| Crystal | Space group | System | Method | Remark | Result | experiment |
|---|---|---|---|---|---|---|
| ScGa2BN4 | #6 | - | GGA-PBE | - | lattice constant a 5.055 Å; lattice constant b 3.166 Å; lattice constant c 5.450 Å; density 4.786 g/cm³; mean distance to the nearest neighbour 1.776 Å; β of the conventional cell 91.85 ° | - |
| Ga2AlN3 | #156 | - | MACE-MPA-0 (machine-learned potential) | - | volume 11.3 Å³ per atom | - |
| ordered Sc0.25Ga0.5Al0.25N | #6 | under uniaxial strain of -1% in the [010] direction | SevenNet-l3i5 (machine-learned potential) | - | volume 12.1 Å³ per atom | - |
| MnFe3 | #221 | +1.5% (001) biaxial strain, out-of-plane dimension fixed | MACE-MPA-0 (machine-learned potential) | without LO-TO splitting | highest zone-center phonon 163 cm⁻¹ | - |
| YMnCo | #74 | under biaxial strain of -2% in the (001) plane | MACE-MPA-0 (machine-learned potential) | - | volume 16.1 Å³ per atom | - |
| ZrZn3 | #194 | - | GGA-PBEsol | - | density 7.595 g/cm³; mean distance to the nearest neighbour 2.697 Å; lattice constant a 5.810 Å; lattice constant c 4.298 Å; mean distance from the Zr site to its 12 nearest neighbours 2.847 Å | - |
| wurtzite CdS | P63mc | +1.6% biaxial strain in the (0001) plane | GGA-PBE | - | energy relative to the unstrained cell 3.204 meV/atom; mean in-plane stress, positive in tension 1.393 GPa | - |
| TaW2MoP4 | #38 | - | GGA-PBEsol | - | density of states within about 0.2 eV of the Fermi level 0.381 states/eV per atom | - |
| WS2 | - | 2D form, both in-plane lattice constants changed by +0.5% | GFN1-xTB (tight binding) | - | electron effective mass 0.38 electron masses | - |
| ordered Ge0.5Si0.5O2 | #187 | - | GGA-PBE | - | electron effective mass 0.52 electron masses | - |
| ordered Mg0.5Zn0.25Hg0.25S0.25Te0.75 | #25 | under biaxial strain of -0.5% in the (001) plane | LDA | - | electron effective mass 0.10 electron masses | - |
| CoNi2Al2 | I4/mmm | - | MACE-MPA-0 (machine-learned potential) | without LO-TO splitting | highest zone-center phonon 310 cm⁻¹ | - |
| ordered HgS0.125Se0.5Te0.375 | #156 | - | LDA | doubtful: it includes the strain energy of another functional's geometry | formation energy -0.12 eV per atom | - |
| LaScO3 | #156 | - | GGA-PBEsol | doubtful: the cell is unstable against strain in DFT | elastic constant C11 201.9 GPa; elastic constant C12 157.4 GPa; elastic constant C13 83.59 GPa; elastic constant C33 142.2 GPa; elastic constant C44 66.85 GPa | - |
| ordered Hf0.25Zr0.5Ti0.25O2 | #38 | - | vdW-DF | - | volume 11.6 Å³ per atom | - |
| tausonite (SrTiO3) | - | - | HSE06 | - | calculated band gap 3.30 eV | band gap = 3.2 eV (powder, photoelectrochemical photocurrent spectrum) |